DFT results

- orthorhombic diniobium pentoxide [Pmm2, orthorhombic], (010) plane strained biaxially by -1%: DFT (PBEsol) a-axis lattice constant 3.770 Å, b-axis lattice constant 7.362 Å, c lattice constant 6.122 Å, ρ 5.196 g cm⁻³, mean nearest-neighbour (NN) spacing 1.909 Å, shortest Nb nearest-neighbour distance 1.877 Å [experiment: unstrained Nb2O5 (phase not stated): density = 4.47 g/cm³ (given as specific gravity)]
- trigonal Be1 Se1 Te1 Zn1 [P3m1, trigonal], (0001) plane strained biaxially by -3%: DFT (PBEsol) a-axis lattice constant 3.838 Å, c lattice constant 6.677 Å, ρ 5.478 g cm⁻³, mean nearest-neighbour (NN) spacing 2.363 Å, shortest Te nearest-neighbour distance 2.425 Å, distance from tellurium to the furthest atom in its first coordination sphere 2.515 Å
- Cu2Co3Ni3 [R-3m], at 20 GPa: DFT (PBE) a-axis lattice constant 3.879 Å, c lattice constant 18.93 Å, ρ 9.694 g cm⁻³, mean nearest-neighbour (NN) spacing 2.362 Å, shortest Ni nearest-neighbour distance 2.355 Å, distance from nickel to the furthest atom in its first coordination sphere 2.378 Å
- hexagonal holmium diboride [P6/mmm, hexagonal], (0001) plane strained biaxially by -2%: DFT (PBE) a-axis lattice constant 3.198 Å, c lattice constant 3.889 Å, ρ 8.994 g cm⁻³, mean nearest-neighbour (NN) spacing 2.125 Å, shortest B nearest-neighbour distance 1.846 Å, distance from boron to the furthest atom in its first coordination sphere 1.846 Å [experiment: unstrained HoB2 (AlB2 type, P6/mmm): a = 3.273 Å; unstrained HoB2 (hexagonal, P6/mmm): density = 8.72 g/cm³ (theoretical density)]
- InSc2N3 [P-3m1], -0.8% biaxial strain in the (0001) plane: DFT (PBE) a-axis lattice constant 3.221 Å, c lattice constant 7.879 Å, ρ 5.790 g cm⁻³, mean nearest-neighbour (NN) spacing 2.258 Å, shortest Sc nearest-neighbour distance 2.239 Å, distance from scandium to the furthest atom in its first coordination sphere 2.270 Å
- IrMoO4 [Cmmm], at 5 GPa: DFT (PBE) (remark: not the ground state) a-axis lattice constant 6.430 Å, b-axis lattice constant 6.494 Å, c lattice constant 3.152 Å, ρ 8.886 g cm⁻³, mean nearest-neighbour (NN) spacing 1.975 Å, shortest O nearest-neighbour distance 1.952 Å
- tetragonal ordered Ta0.5Nb0.5VO5 [P4, tetragonal], uniaxially strained by +2.4% along [001]: DFT (PBEsol) a-axis lattice constant 6.763 Å, c lattice constant 4.098 Å, ρ 4.746 g cm⁻³, mean nearest-neighbour (NN) spacing 1.734 Å, shortest Ta nearest-neighbour distance 1.818 Å, distance from tantalum to the furthest atom in its first coordination sphere 2.280 Å
- monoclinic Li1 O8 Sb3 [P21/c, monoclinic], under 6 GPa pressure: DFT (PBEsol) a-axis lattice constant 5.583 Å, b-axis lattice constant 4.649 Å, c lattice constant 10.25 Å, ρ 6.288 g cm⁻³, mean nearest-neighbour (NN) spacing 1.968 Å, shortest Li nearest-neighbour distance 1.972 Å [experiment: Li1 O8 Sb3 (P21/c): a = 5.602 Å (powder, X-ray diffraction, on the paper's own axes)]
- monoclinic Fe2 Li3 Ni1 O6 [C2/m, monoclinic]: PBE+U a-axis lattice constant 13.02 Å, b-axis lattice constant 2.941 Å, c lattice constant 5.930 Å, lattice parameter β (conventional cell) 103.8 °
- trigonal Pt3 Se4 Te2 [P3m1, trigonal], (0001) plane strained biaxially by -2%: rev-vdW-DF2 a-axis lattice constant 3.814 Å, c lattice constant 15.52 Å, ρ 9.820 g cm⁻³, mean nearest-neighbour (NN) spacing 2.579 Å, shortest Te nearest-neighbour distance 2.642 Å, distance from tellurium to the furthest atom in its first coordination sphere 2.648 Å
- orthorhombic Fe2 Mn1 Ni3 [Pmmm, orthorhombic], (100) plane strained biaxially by -0.75%: DFT (PBEsol) a-axis lattice constant 2.460 Å, b-axis lattice constant 3.521 Å, c lattice constant 7.318 Å, ρ 8.979 g cm⁻³, mean nearest-neighbour (NN) spacing 2.436 Å, shortest Mn nearest-neighbour distance 2.443 Å
- trigonal Pt1 S2 Se2 Sn1 [P3m1, trigonal]: PBE+D3(BJ) a-axis lattice constant 3.706 Å, c lattice constant 11.07 Å, ρ 6.761 g cm⁻³, mean nearest-neighbour (NN) spacing 2.552 Å
- trigonal Al1 C1 Mo1 Ti1 [P-3m1, trigonal], (0001) plane strained biaxially by +1%: DFT (PBEsol) a-axis lattice constant 3.051 Å, c lattice constant 13.36 Å, ρ 5.639 g cm⁻³, mean nearest-neighbour (NN) spacing 2.268 Å, shortest Ti nearest-neighbour distance 2.097 Å, distance from titanium to the furthest atom in its first coordination sphere 2.097 Å
- chromium antimony trisulfide, two-dimensional structure: DFT (PBEsol) a-axis lattice constant 3.724 Å, mean nearest-neighbour (NN) spacing 2.393 Å, vertical height h between the lowest and highest atoms 6.231 Å, shortest S nearest-neighbour distance 2.208 Å, distance from sulfur to the furthest atom in its first coordination sphere 2.625 Å
- orthorhombic Mo3 Ta1 W4 [Cmmm, orthorhombic], uniaxially strained by -1% along [010]: r2SCAN meta-GGA a-axis lattice constant 3.189 Å, b-axis lattice constant 4.469 Å, c lattice constant 18.00 Å, ρ 15.59 g cm⁻³, mean nearest-neighbour (NN) spacing 2.740 Å, shortest Mo nearest-neighbour distance 2.735 Å
- orthorhombic O6 Pb1 Sn1 Sr1 Ti1 [Pmm2, orthorhombic], (001) plane strained biaxially by -3%: DFT-LDA a-axis lattice constant 5.390 Å, b-axis lattice constant 5.399 Å, c lattice constant 4.226 Å, ρ 7.525 g cm⁻³, mean nearest-neighbour (NN) spacing 2.017 Å, shortest Sr nearest-neighbour distance 2.570 Å